| crystal | space group | case | method | remark | result | measured |
|---|---|---|---|---|---|---|
| Pd₃In₇ | Im3̄m | uniaxial ε_[001] = +2.4%, ε⊥ = 0 | PBEsol | doubtful | density of states within about 0.4 eV of the Fermi level 0.295 states/eV per atom | - |
| Ba₂ScSnO₆ | P4/mmm | ordered P4/mmm structure with 33% unlike-atom pairs | PBEsol | - | density of states within about 0.4 eV of the Fermi level 0.706 states/eV per atom; energy relative to the Fm-3m order 20.25 meV/atom | - |
| Mg₄NiRhCo₂Sb₄ | I222 | - | HSE06 | - | density of states within about 0.4 eV of the Fermi level 0.252 states/eV per atom; spin polarisation near the Fermi level -6.42 %; largest spin moment on one atom 1.749 μB | - |
| BiSb₃S₃ | R3̄m | +2% biaxial strain parallel to (0001) | r2SCAN+D3(BJ) | - | density of states within about 0.4 eV of the Fermi level 0.095 states/eV per atom; energy relative to the unstrained cell 6.012 meV/atom; mean in-plane stress, positive in tension 1.760 GPa | - |
| NbWRu₂Ni₄Si₁₀ | C2 | - | AM05 | - | density of states within about 0.4 eV of the Fermi level 0.295 states/eV per atom | - |
| ordered Pt₃Al₀.₅In₀.₅ | P4/mmm | ordered P4/mmm structure with 33% unlike-atom pairs | SG4 | - | density of states within about 0.4 eV of the Fermi level 0.617 states/eV per atom; energy relative to the Fm-3m order -22.34 meV/atom | - |
| AlB₅N₅As | P6̄m2 | same cell size and shape as AlB₅N₅P | r2SCAN+rVV10 | - | density of states within about 0.4 eV of the Fermi level 0.054 states/eV per atom | - |
| Ni8Bi2P | Immm | - | PBEsol | - | density of states within about 0.4 eV of the Fermi level 0.860 states/eV per atom; shear modulus (Hill average) 32.34 GPa; Young's modulus (Hill average) 90.67 GPa; Poisson's ratio (Hill average) 0.402; longitudinal speed of sound in a polycrystal 4.331 km/s; transverse speed of sound in a polycrystal 1.756 km/s | - |
| Pd₉Ni₂Se | P4/mmm | - | SOGGA11 | - | density of states within about 0.4 eV of the Fermi level 1.490 states/eV per atom; spin polarisation near the Fermi level -27.48 %; largest spin moment on one atom 0.752 μB | - |
| Sr2Cr3As2O2 | I4/mmm | spins ferromagnetic | WC | - | density of states within about 0.4 eV of the Fermi level 0.636 states/eV per atom; spin polarisation near the Fermi level 20.56 %; largest spin moment on one atom 3.296 μB | Sr2Cr3As2O2 (I4/mmm): ordered moment 3.34 μB (for Cr, neutron powder diffraction) |
| RhNiTi2Al4 | Imm2 | - | HSE06 | - | density of states within about 0.4 eV of the Fermi level 0.427 states/eV per atom | - |
| Ti₂MnFe | P4/mmm | ordered P4/mmm structure with 33% unlike-atom pairs | r²SCAN | doubtful | density of states within about 0.4 eV of the Fermi level 0.607 states/eV per atom; spin polarisation near the Fermi level -56.68 %; largest spin moment on one atom 1.560 μB; orbital moment of the most magnetic element 0.016 μB; energy relative to the Fm-3m order -14.42 meV/atom | - |